Calculations on Cs2PoI6 (space group Fm-3m) with DFT-PBEsol yield a V/N of 44.7 Å³ per atom. In the lab, Cs2PoI6 (Fm-3m) shows a volume of 45.52 Å³/atom (diffraction). Calculations on NaMgAsO4 (space group I-4) with SevenNet-0 (machine-learned potential) yield a V/N of 15.9 Å³ per atom. Calculations on Pd3Ag2 (space group P4/mmm) with PET-OMat-S (machine-learned potential) yield a V/N of 16.2 Å³ per atom. With MACE-MPA-0+D3(BJ) (machine-learned potential), we obtain for germyl chloride (space group Cmc2_1) (under 1 GPa pressure) a V/N of 15.7 Å³ per atom. Calculations on ZrCd2Sb (space group I-4m2) with PET-OMAD-S (machine-learned potential) yield a V/N of 21.3 Å³ per atom. Calculations on Fr4K2ICl5 (space group P-3m1) (under 2 GPa pressure) with DFT-r2SCAN yield a V/N of 38.4 Å³ per atom. Calculations on carbon disulphide (space group P4_2/mnm) (under 2 GPa pressure) with rVV10 yield a V/N of 22.0 Å³ per atom. With rVV10, we obtain for Xe (space group Im-3m) a V/N of 55.2 Å³ per atom. Calculations on Pt4MgGa5 (space group Cm) (+1% uniaxial strain along [001]) with DFT-r2SCAN yield a V/N of 16.6 Å³ per atom. With DFT-r2SCAN, we obtain for Sr4Hf3O10 (space group I4/mmm) (under 15 GPa pressure) a V/N of 13.3 Å³ per atom. With PET-OMat-S (machine-learned potential), we obtain for mitrofanovite Pt3Te4 (under 1 GPa pressure) a V/N of 24.3 Å³ per atom. Measurements on Pt3Te4 (R-3m) at ambient pressure find a volume of 23.21 Å³/atom (diffraction). With SevenNet-0 (machine-learned potential), we obtain for CaOF (space group C2/m) (+2.4% biaxial strain in the (001) plane) a V/N of 13.8 Å³ per atom. Calculations on Cd8SeS3Te4 (space group Pm) (under 1 GPa pressure) with Stillinger-Weber (force field) yield a V/N of 28.9 Å³ per atom. Calculations on CsRbK2Cl4 (space group P2/m) with rSCAN yield a V/N of 35.0 Å³ per atom. Calculations on In5AlP5As (space group P3m1) with DFT-r2SCAN yield a V/N of 25.2 Å³ per atom. With DFT-PBEsol, we obtain for CsRbIrCl4Br2 (space group I-4m2) (+3.6% biaxial strain in the (001) plane) a V/N of 29.7 Å³ per atom. Calculations on CaAg2PbSSe3 (space group P1) (under 0.5 GPa pressure) with DFT-PBEsol yield a V/N of 24.1 Å³ per atom. With r2SCAN+rVV10, we obtain for stannous oxide (space group Pca2_1) a V/N of 19.0 Å³ per atom. Measurements on SnO (P4/nmm) find a volume of 18.13 Å³/atom (296 K, diffraction). With CHGNet 0.3.0 (machine-learned potential), we obtain for uranium trisilicide (space group Pm-3m) a V/N of 16.3 Å³ per atom. Measurements on it find a volume of 16.44 Å³/atom (diffraction). With r2SCAN+rVV10, we obtain for MnNiSeS (space group Pmm2) a V/N of 17.1 Å³ per atom. Calculations on PtHgF6 (space group R-3) with DFT-PBEsol yield a V/N of 14.2 Å³ per atom. Calculations on LaYNi4Ga2 (space group P-6m2) with SevenNet-0 (machine-learned potential) yield a V/N of 17.4 Å³ per atom. Calculations on chalcopyrite silver gallium diselenide (space group I-42d) (under 1 GPa pressure) with WC yield a V/N of 24.3 Å³ per atom. As measured, AgGaSe2 (I-42d) at ambient pressure has a volume of 24.26 Å³/atom (diffraction). With DFT-PBEsol, we obtain for Cs2SiH6 (space group Fm-3m) (uniaxially strained by +2% along [001]) a V/N of 16.1 Å³ per atom. With DFT-PBEsol, we obtain for In6AlP5Sb2 (space group R3m) (+2.4% (0001) biaxial strain) a V/N of 28.0 Å³ per atom. With HSE12s, we obtain for aluminium diboride (space group P6/mmm) (uniaxially strained by +3% along [11-20]) a V/N of 8.6 Å³ per atom. With SevenNet-l3i5 (machine-learned potential), we obtain for TiTe3Se (space group Ama2) a V/N of 29.4 Å³ per atom. With rVV10, we obtain for GeSSe (space group Ima2) a V/N of 27.8 Å³ per atom. Calculations on In3Ga2AsSb4 (space group Imm2) with DFT-PBEsol yield a V/N of 30.9 Å³ per atom. With MACE-MPA-0 (machine-learned potential), we obtain for Mg2ZnAl (space group P21/m) (P21/m order with 100% unlike pairs) a V/N of 19.0 Å³ per atom. Calculations on K3TaSe4 (space group I-42m) with DFT-PBEsol yield a V/N of 40.6 Å³ per atom. With DFT-PBEsol, we obtain for MgSn3PbSe5 (space group Cm) a V/N of 25.8 Å³ per atom.